First-principles data

Compound	Space group	System	Theory	Remark	Result	lab value
w-BN	P6₃mc	+0.8% equibiaxial strain in (112̄0)	PET-OMAD-S (machine-learned potential)	-	energy relative to the unstrained cell 2.189 meV/atom; mean in-plane stress, positive in tension 7.366 GPa	-
GeBi₃SbTe₇	P3m1	+2.4% equibiaxial strain in (0001)	rev-vdW-DF2	doubtful: the gap is so narrow that the bands may be inverted	hole mass (harmonic mean over directions) 0.066 m_e	-
fcc Co	-	-	PBEsol	-	bulk modulus 244 GPa	bulk modulus = 187 GPa (fcc)
NbZrSn₂O₆	Pmm2	lattice fixed to that of Ge₂ZrNbO₆	PBEsol	-	mean distance to the nearest neighbour 2.034 Å; mean distance from the Sn site to its 4 nearest neighbours 2.408 Å	-
CuAgYBaO₅	P4mm	-	PBE	-	lattice constant a 3.975 Å; lattice constant c 7.960 Å; density 6.306 g/cm³; mean distance to the nearest neighbour 2.161 Å; shortest distance from Y to its first shell of neighbours 2.422 Å; longest distance from Y to its first shell of neighbours 2.429 Å	-
VSc₂S₄Cl₂	I4/mmm	-	PET-OMat-S (machine-learned potential)	-	volume 29 Å³ per atom	-
TaWO4	Cmmm	-	PBEsol	-	density of states within about 0.2 eV of the Fermi level 0.438 states/eV per atom	-
NbLaO₄	P4̄m2	-	r2SCAN	without LO-TO splitting	highest zone-center phonon frequency 642 cm⁻¹	NbLaO4 (monoclinic fergusonite, C2/c): highest zone-centre phonon = 803.4 cm⁻¹ (powder, 300 K, Raman spectroscopy)
Li2CuW2O8	P-1	+3% uniaxial strain along [100]	r2SCAN	-	net magnetic moment 0.1 μB per atom	-
KAgAlF5	Pmmm	-	r2SCANh	-	calculated band gap 4.8 eV	-
TiMoSi2	Pmm2	-	r2SCAN	-	calculated band gap 0.0 eV	-
HfN	P63/mmc	-	r2SCAN	-	density of states within about 0.2 eV of the Fermi level 0.240 states/eV per atom	-
In₄NPAs₂	R3m	-3% [0001] uniaxial strain	PBE	-	density of states within about 0.2 eV of the Fermi level 0.088 states/eV per atom; energy relative to the unstrained cell 7.019 meV/atom; uniaxial stress, positive in tension -2.907 GPa	-
AlInSb₂	P3m1	-1% [112̄0] uniaxial strain	PBEsol+D3(BJ)	doubtful: the gap is so narrow that the bands may be inverted	hole mass (harmonic mean over directions) 0.068 m_e	-
SnCdSeTe	P3m1	lattice fixed to that of CdZnSeTe	PBE	-	lowest optical phonon at the zone centre (negative if imaginary) -36.87 cm⁻¹	-
cubic perovskite MnKF₃	Pm3̄m	-	PBE	-	largest spin moment on one atom 4.306 μB	ordered moment = 5 μB (perovskite, for Mn)
Nb₂O₅	P2₁/m	-	PBE	doubtful: it includes the strain energy of another functional's geometry	energy relative to the C2/c structure 47.66 meV/atom	-
Al₃B₅Si	Amm2	-	PBE	-	density 2.970 g/cm³; mean distance to the nearest neighbour 1.972 Å; lattice constant a 3.532 Å; lattice constant b 3.084 Å; lattice constant c 16.74 Å; mean distance from the Si site to its 3 nearest neighbours 1.973 Å	-
MoSiAs	P4/nmm	-	r2SCAN	without LO-TO splitting	highest zone-center phonon frequency 447 cm⁻¹	-
GaAl2Sb3	Cm	Cm order	LDA	doubtful: it includes the strain energy of another functional's geometry	energy relative to the Imm2 order -0.283 meV/atom	-
zincblende BaS	-	-	HSE06	-	calculated smallest direct gap 4.321 eV	BaS (NaCl structure, Fm-3m): smallest direct gap = 3.94 eV (2 K, at X)
Ti₂ZrHfO₈	Pm	-	PBE0	-	calculated band gap 5.4 eV	-
Sn₂AuCo₅	Amm2	-	PET-OMat-S (machine-learned potential)	-	volume 14 Å³ per atom	-
GeSi₃O₈	C2/m	-1.5% equibiaxial strain in (100)	rigid-ion Morse (force field)	-	volume 8 Å³ per atom	-
Co₆NbTa	P4/mmm	+4.5% [001] uniaxial strain	PBEsol	-	volume 12 Å³ per atom	-
LuH2	Fm-3m	on the lattice of LaH2	PET-OMat-S (machine-learned potential)	-	longitudinal speed of sound in a polycrystal 2.978 km/s; transverse speed of sound in a polycrystal 2.125 km/s; elastic Debye temperature 277.4 K	-
Sr2ScNbO6	Amm2	-	MACE-MPA-0 (machine-learned potential)	-	lowest optical phonon at the zone centre (negative if imaginary) 53.14 cm⁻¹	-
Re₂EuBSi	Cmcm	-	PBE+U	-	largest spin moment on one atom 6.630 μB	-
WVO₅	Pmn2₁	+1.2% equibiaxial strain in (001)	MACE-MPA-0 (machine-learned potential)	-	energy relative to the unstrained cell 2.983 meV/atom; mean in-plane stress, positive in tension 2.816 GPa	-
BiAgK₂	Cmcm	+1.5% [100] uniaxial strain	HSE06@PBE	-	calculated smallest direct gap 1.436 eV	-
TaNbO5	C2/m	-	revTPSS	-	calculated band gap 1.9 eV	-
TaSiC₂	P4̄m2	-	PBE	-	elastic constant C13 139.6 GPa; elastic constant C33 326.1 GPa; elastic constant C44 69.47 GPa; Poisson's ratio (Hill average) 0.356; longitudinal speed of sound in a polycrystal 5.957 km/s; transverse speed of sound in a polycrystal 2.816 km/s	-